Within Stillinger-Weber (force field), trigonal Hg3Se4Te2Zn3 (space group P3m1) ((0001) plane strained biaxially by +2%) is found to have a mean atomic volume of 27.6 Å^3/atom.
Within PET-OMat-S (machine-learned potential), tetragonal Ag2EuGa2 (space group I4/mmm) is found to have a mean atomic volume of 21.5 Å^3/atom.
Within sX-LDA, cubic Ta3Ti (space group Fm-3m) is found to have a mean atomic volume of 16.9 Å^3/atom.
tetragonal Cl5NbRb2Se (space group I4mm) was studied in vdW-DF3-opt1, where its mean atomic volume equals 27.3 Å^3/atom.
Within SevenNet-l3i5 (machine-learned potential), rhombohedral O3PbSn (space group R-3) (+4.5% uniaxial strain parallel to [1-100]) is found to have a mean atomic volume of 17.0 Å^3/atom. Experiment gives unstrained O3PbSn (Fd-3m) a volume of 15.39 Å³/atom (diffraction).
Within PET-OMat-S (machine-learned potential), rhombohedral CdFeLa2O6 (space group R-3) is found to have a mean atomic volume of 13.7 Å^3/atom.
tetragonal CHN was studied in MACE-MPA-0+D3(BJ) (machine-learned potential) (remark: doubtful: it relaxed to a cell whose proportions differ from the given one's by over 8%), where its mean atomic volume equals 11.3 Å^3/atom.
Within PET-OMat-S+D3(BJ) (machine-learned potential), y-O7Si2Y2 ((001) plane strained biaxially by -2%) is found to have a mean atomic volume of 12.6 Å^3/atom. In experiments on unstrained O7Si2Y2 (P21/m), the volume is 12.79 Å³/atom (diffraction).
Within PET-OMat-S (machine-learned potential), orthorhombic CdFe2O4 (space group Imma) is found to have a mean atomic volume of 12.3 Å^3/atom.
orthorhombic Al4Nb3 (space group Immm) was studied in SevenNet-0 (machine-learned potential) (remark: doubtful: it relaxed to a cell whose proportions differ from the given one's by over 8%), where its mean atomic volume equals 16.8 Å^3/atom.
Within OFR2, cubic PdPt7 (space group Fm-3m) (pressurized to 12 GPa) is found to have a mean atomic volume of 14.5 Å^3/atom.
orthorhombic Ba4Bi2MgN2Sr (space group Cmmm) was studied in AM05, where its mean atomic volume equals 30.0 Å^3/atom.